DFT results

Compound; Symmetry; Method; Result; experimental value
GaNiNb; F-43m; HSE06; theoretical smallest direct band-gap energy E_g,dir 0.21 eV; -
Fe2CuBiPbSe6; Cm; r²SCAN; theoretical smallest direct band-gap energy E_g,dir 0.58 eV; -
YPoCl; Cmcm; r²SCAN+rVV10; theoretical smallest direct band-gap energy E_g,dir 1.62 eV; -
Rb2AgSe2; I4/mmm; HSE06; theoretical smallest direct band-gap energy E_g,dir 1.61 eV; -
Cs2AgYF6; Fm-3m; HSE06; "theoretical smallest direct band-gap energy E_g,dir 5.62 eV; crystallographic density D_x 4.73 g/cc; formation energy with respect to competing phases -10 meV per atom"; -
Sr3Al2P4; C2/c; HSE06; "theoretical smallest direct band-gap energy E_g,dir 1.97 eV; crystallographic density D_x 3.27 g/cc; formation energy with respect to competing phases -45 meV per atom"; -
rubidium hexafluoroarsenate (RbAsF6); Fm-3m; HSE06; theoretical smallest direct band-gap energy E_g,dir 8.44 eV; -
SnPbCs2; C2/c; HSE06; theoretical smallest direct band-gap energy E_g,dir 1.46 eV; -
SrSnF6; R-3; HSE06; theoretical smallest direct band-gap energy E_g,dir 8.08 eV; -
thorium oxyfluoride (ThOF2); C2/m; HSE06; theoretical smallest direct band-gap energy E_g,dir 6.96 eV; -
TaCuO3; R-3c; HSE06; theoretical smallest direct band-gap energy E_g,dir 2.14 eV; band gap = 2.23 eV (powder, diffuse reflectance)
AuLaO2; Pmmn; HSE06; theoretical smallest direct band-gap energy E_g,dir 2.84 eV; -
4H-barium manganite; P6_3/mmc; HSE06; "theoretical smallest direct band-gap energy E_g,dir 3.48 eV; crystallographic density D_x 6.33 g/cc; formation energy with respect to competing phases 23 meV per atom"; BaMnO3 (β, hexagonal, P63/mmc): density = 6.07 g/cm³ (pycnometry)
Ra2ThTiO6; Fm-3m; HSE06; theoretical smallest direct band-gap energy E_g,dir 4.46 eV; -
RbAl(SeO4)2; C2/m; HSE06; theoretical smallest direct band-gap energy E_g,dir 5.99 eV; -
CoAsO4; Imma; r²SCAN+U; theoretical smallest direct band-gap energy E_g,dir 1.71 eV; -
TlK6P3; P1; HSE06; theoretical smallest direct band-gap energy E_g,dir 1.49 eV; -
Mo3B2Se9; P-62m; HSE06; theoretical smallest direct band-gap energy E_g,dir 1.16 eV; -
ZnGdBr5; I-4; r²SCAN; theoretical smallest direct band-gap energy E_g,dir 3.03 eV; -
Cs2TlBiCl6; P21/c; r²SCAN+rVV10; theoretical smallest direct band-gap energy E_g,dir 2.74 eV; -
cubic RbGeBr3; Pm-3m; HSE06+D3; "theoretical smallest direct band-gap energy E_g,dir 0.69 eV; crystallographic density D_x 4.11 g/cc; formation energy with respect to competing phases 23 meV per atom"; -
Bi2GeO5; Cmc2_1; HSE06; "theoretical smallest direct band-gap energy E_g,dir 3.87 eV; crystallographic density D_x 7.96 g/cc; formation energy with respect to competing phases 20 meV per atom"; Bi2GeO5 (orthorhombic, Cmc21): optical gap = 3.35 eV (powder, nanostructure, from absorption edge near 370 nm, nanosheet microflowers, UV-vis diffuse reflectance)
Fe2MnSiO6; P-1; GGA-PBE; theoretical smallest direct band-gap energy E_g,dir 0.20 eV; -
CrO5As; Cc; r²SCAN; theoretical smallest direct band-gap energy E_g,dir 1.76 eV; -
CdBaH4; P2_1/m; GGA-PBEsol; theoretical smallest direct band-gap energy E_g,dir 1.85 eV; -
BeMoN2; R3m; HSE06; theoretical smallest direct band-gap energy E_g,dir 1.91 eV; -
AlNaP2; I-4m2; r²SCANh; "theoretical smallest direct band-gap energy E_g,dir 0.23 eV; crystallographic density D_x 2.42 g/cc; formation energy with respect to competing phases 281 meV per atom"; -
CsSb(PO4)2; P-3; r²SCAN; theoretical smallest direct band-gap energy E_g,dir 4.22 eV; -
tetragonal bismuth oxychloride; -; HSE06; theoretical smallest direct band-gap energy E_g,dir 4.10 eV; smallest direct gap = 3.5 eV (298 K, optical absorption)
Zn2(NH2)F3; C2; HSE06; theoretical smallest direct band-gap energy E_g,dir 5.28 eV; -
GaAgI4; P-42c; HSE06; theoretical smallest direct band-gap energy E_g,dir 2.65 eV; -
CoRbGe2O6; P-31m; HSE06; theoretical smallest direct band-gap energy E_g,dir 4.83 eV; -